Formula & Symmetry & System & Method & Remark & Result & measured \\
\hline
BaNi2AsP & I4mm & - & DFT (PBEsol) & - & average DOS within approximately ±0.2 eV of the Fermi level 0.752 states/eV per atom & - \\
Zn2RuPt & P4/mmm, No. 123 & at 2 gigapascals & vdW-DF-cx & - & average DOS within approximately ±0.2 eV of the Fermi level 0.835 states/eV per atom & - \\
rock-salt YS & - & at 6 gigapascals & WC & - & average DOS within approximately ±0.2 eV of the Fermi level 0.413 states/eV per atom; average band velocity magnitude at EF 9.481 10⁵ m/s & - \\
CdAl & R-3m, No. 166 & - & rSCAN & - & average DOS within approximately ±0.2 eV of the Fermi level 0.333 states/eV per atom & - \\
PtNi3Al4 & R3 & - & DFT (PBE) & - & average DOS within approximately ±0.2 eV of the Fermi level 0.272 states/eV per atom & - \\
Co2Ag2AlBi & P3m1, No. 156 & - & DFT (LDA) & - & average DOS within approximately ±0.2 eV of the Fermi level 1.179 states/eV per atom; spin polarisation in the vicinity of the Fermi level -63.58 %; highest spin magnetic moment among all atomic sites 1.291 μ_B & - \\
antiperovskite ZnCo3C & - & - & PW91 & - & average DOS within approximately ±0.2 eV of the Fermi level 0.787 states/eV per atom; spin polarisation in the vicinity of the Fermi level -59.86 %; highest spin magnetic moment among all atomic sites 0.395 μ_B & - \\
WN & P-6m2, No. 187 & lattice fixed to that of TaN & DFT (PBE) & - & average DOS within approximately ±0.2 eV of the Fermi level 0.546 states/eV per atom; average band velocity magnitude at EF 6.603 10⁵ m/s; polycrystalline shear modulus in the Voigt-Reuss-Hill approximation 126.9 GPa; VRH-averaged elastic modulus E 332.5 GPa; c11 503.3 GPa; c12 130.1 GPa & unstrained WN (phase not stated): Young's modulus 390 GPa (single crystal) \\
alpha-Ti & P63/mmc & +4.5% uniaxial strain along [11-20], other dimensions held & DFT (r2SCAN) & - & average DOS within approximately ±0.2 eV of the Fermi level 0.965 states/eV per atom; average band velocity magnitude at EF 3.072 10⁵ m/s & - \\
Ni2Ge & P63/mmc, No. 194 & - & DFT (LDA) & - & average DOS within approximately ±0.2 eV of the Fermi level 0.597 states/eV per atom & - \\
TiSe2 & - & sheet, on the lattice of GeSe2 & PBE+SOC & - & average DOS within approximately ±0.2 eV of the Fermi level 0.232 states/eV per atom & - \\
HfZr2N3 & Immm & - & DFT (LDA) & - & average DOS within approximately ±0.2 eV of the Fermi level 0.317 states/eV per atom & - \\
Cs2NiAsI & Ima2 & - & DFT (PBE) & - & average DOS within approximately ±0.2 eV of the Fermi level 0.602 states/eV per atom & - \\
Ba2ZnOsO6 & Fm-3m & at 3 GPa & DFT (r2SCAN) & - & average DOS within approximately ±0.2 eV of the Fermi level 0.453 states/eV per atom; spin polarisation in the vicinity of the Fermi level 100 %; highest spin magnetic moment among all atomic sites 0.884 μ_B & - \\
Ga4N3As & Pmm2, No. 25 & - & revTPSS & - & average DOS within approximately ±0.2 eV of the Fermi level 0.093 states/eV per atom & - \\
Nb4CN2 & I4/mmm & -0.75% biaxial strain in the (001) plane & DFT (PBEsol) & - & average DOS within approximately ±0.2 eV of the Fermi level 0.472 states/eV per atom & - \\
cubic perovskite SrCoO3 & Pm-3m, No. 221 & (001) in-plane biaxial strain of -0.8% & optB88-vdW & - & average DOS within approximately ±0.2 eV of the Fermi level 0.701 states/eV per atom; spin polarisation in the vicinity of the Fermi level -75.81 %; highest spin magnetic moment among all atomic sites 1.851 μ_B & SrCoO3 (cubic perovskite, Pm-3m): ordered moment 2.5 μB (single crystal, for Co, high-pressure synthesis) \\
B2 AuZn & Pm-3m, No. 221 & - & DFT (LDA) & - & average DOS within approximately ±0.2 eV of the Fermi level 0.228 states/eV per atom; average band velocity magnitude at EF 15.37 10⁵ m/s; polycrystalline shear modulus in the Voigt-Reuss-Hill approximation 27.29 GPa; VRH-averaged elastic modulus E 77.44 GPa; c11 169.6 GPa; c12 154.5 GPa & C11 147.4 GPa (single crystal, experiment), C12 133.9 GPa (single crystal, experiment) \\
HfTiTe4 & P-3m1, No. 164 & - & optB88-vdW & - & average DOS within approximately ±0.2 eV of the Fermi level 0.393 states/eV per atom & - \\
Hf4CN3 & Cmmm, No. 65 & +1.5% [010] uniaxial strain, lateral dimensions fixed & DFT (PBEsol) & - & average DOS within approximately ±0.2 eV of the Fermi level 0.244 states/eV per atom; strain energy 4.657 meV atom⁻¹; σ_uniaxial (tensile > 0) 8.307 GPa & - \\
MnZn3 & Cmmm & on the lattice of MnCu3 & DFT (PBE) & - & average DOS within approximately ±0.2 eV of the Fermi level 0.598 states/eV per atom; average band velocity magnitude at EF 3.548 10⁵ m/s; spin polarisation in the vicinity of the Fermi level -9.58 %; highest spin magnetic moment among all atomic sites 2.045 μ_B & unstrained MnZn3 (α): ordered moment 2.5 μB (for Mn, neutron diffraction) \\
MgTiCo6C2 & P4/mmm, No. 123 & under uniaxial strain of +1% in the [100] direction & DFT (PBEsol) & doubtful: the average over energy may be far from the value at the Fermi level itself, and can even change the other way & average DOS within approximately ±0.2 eV of the Fermi level 0.443 states/eV per atom & - \\
HfTiGe2 & Cmmm, No. 65 & under uniaxial strain of +1.5% in the [010] direction & r2SCAN+rVV10 & - & average DOS within approximately ±0.2 eV of the Fermi level 0.408 states/eV per atom & - \\
MgCu2N2 & P-3m1, No. 164 & - & DFT (PBE) & - & average DOS within approximately ±0.2 eV of the Fermi level 0.675 states/eV per atom; polycrystalline shear modulus in the Voigt-Reuss-Hill approximation 50.49 GPa; VRH-averaged elastic modulus E 132.8 GPa; c11 209.0 GPa; c12 99.31 GPa; c13 88.98 GPa & - \\